Task: estimate the OFR2 result for Cl4 In2 Rb1 Tl1 in #10 ((010) plane strained biaxially by +3.6%).
Answer: mean atomic volume 32.9 Å^3/atom

Q: What does PBEsol give for Ba2CuO2I in R-3m?
A: The conduction-band effective mass is 0.85 m_0.

Q: What does PBEsol give for Al1 As3 Bi3 In5 in #156 (-1% [11-20] uniaxial strain)?
A: The E(ε) − E(0) is 0.412 meV per atom and the uniaxial stress σ (positive in tension) is -0.492 GPa.

Task: estimate the PBEsol result for Au6TeO6 in R-3.
Answer: lowest zone-center optical phonon frequency (negative if imaginary) 47.08 1/cm

Task: estimate the PBEsol+D3(BJ) result for ordered Sr0.5Ca0.5S in #166.
Answer: formation energy -2.36 eV/atom

Q: What does MACE-MPA-0 (machine-learned potential) give for Nb2BC in Amm2 (remark: without LO-TO splitting)?
A: The top zone-centre optical mode is 567 1/cm.

Task: estimate the LDA result for Ge1 Hf1 Ti1 in #129 (remark: doubtful: the average over energy may be far from the value at the Fermi level itself, and can even change the other way).
Answer: DOS near E_F (about ±0.2 eV) 0.845 states/eV per atom

Q: What does MS1 give for Ag1 F6 Te1 in #225?
A: The DOS near E_F (about ±0.2 eV) is 0.165 states/eV per atom.

Task: estimate the r2SCAN+D4 result for MgZn7S2O6 in P3m1.
Answer: hole effective mass (harmonic mean over directions) 0.645 m_0

Q: What does r2SCAN give for Al2 Ir3 Sc1 in #123?
A: The DOS near E_F (about ±0.2 eV) is 0.267 states/eV per atom, the ħω_p,ab is 3.884 eV, the bare c-axis plasma frequency ω_p,c is 3.248 eV, the directionally averaged resistivity–mean free path product is 26.16 10⁻¹⁶ Ω m², the ab-plane ρ × λ is 29.65 10⁻¹⁶ Ω m² and the bulk resistivity × MFP, c direction is 21.17 10⁻¹⁶ Ω m².

Task: estimate the PET-OMAD-S (machine-learned potential) result for Hf1 N2 Zn1 in #156.
Answer: formation energy -1.12 eV/atom

Q: What does HSEsol give for ScInAl2N4 in P-4m2?
A: The computed E_g^dir is 3.159 eV.

Q: What does rev-vdW-DF2 give for As1 Ca1 La1 S1 in #160 (remark: doubtful: it includes the strain energy of another functional's geometry)?
A: The formation energy is -1.88 eV/atom.

Task: estimate the PET-OMAD-S (machine-learned potential) result for Nb2 Ta1 in #227.
Answer: formation energy 0.16 eV/atom

Task: estimate the r2SCAN result for Mg1 Na1 O2 Rb1 in #15 (at 5 GPa) (remark: without LO-TO splitting).
Answer: top zone-centre optical mode 630 1/cm

Task: estimate the PBEsol result for Cs2 F5 Mo1 in #123 (+1.5% biaxial strain in (001), no Poisson relaxation) (remark: not the ground state).
Answer: net magnetization 0.38 Bohr magnetons per atom

Q: What does SevenNet-0 (machine-learned potential) give for monoclinic barium bismuthate in #12 (remark: without LO-TO splitting)?
A: The top zone-centre optical mode is 432 1/cm.
In experiments on it, the highest zone-centre phonon is 570 cm⁻¹ (monoclinic distorted perovskite, Raman scattering).

Task: estimate the vdW-DF3-opt1 result for TlSe-type In0.5Ga0.5Te (at 4 GPa).
Answer: mean atomic volume 25.9 Å^3/atom

Q: What does mBEEF give for Cu2SiSe3 in Imm2?
A: The formation energy is -0.28 eV/atom.

Task: estimate the PBEsol result for Ca3 O4 Zn1 in #65 (-0.8% [001] uniaxial strain).
Answer: E(ε) − E(0) 0.379 meV per atom and uniaxial stress σ (positive in tension) -1.228 GPa

Q: What does vdW-DF3-opt2 give for Ti4 Zn1 in #139 ((100) plane strained biaxially by +2.4%)?
A: The computed VBM–CBM gap is 0.00 eV.

Q: What does r2SCAN+D4 give for Cu1 P1 S3 in #136 (+1.2% [001] uniaxial strain)?
A: The low-frequency dielectric constant is 8.6.

Q: What does PBEsol+D3 give for chalcopyrite-type zinc silicon phosphide (+2% biaxial strain in (100), no Poisson relaxation)?
A: The computed VBM–CBM gap is 1.31 eV.
Measurements on unstrained ZnSiP2 (chalcopyrite, I-42d) find a band gap of 2.07 eV.

Task: estimate the SevenNet-0 (machine-learned potential) result for N1 O1 P1 Th2 in #156.
Answer: mean atomic volume 19.3 Å^3/atom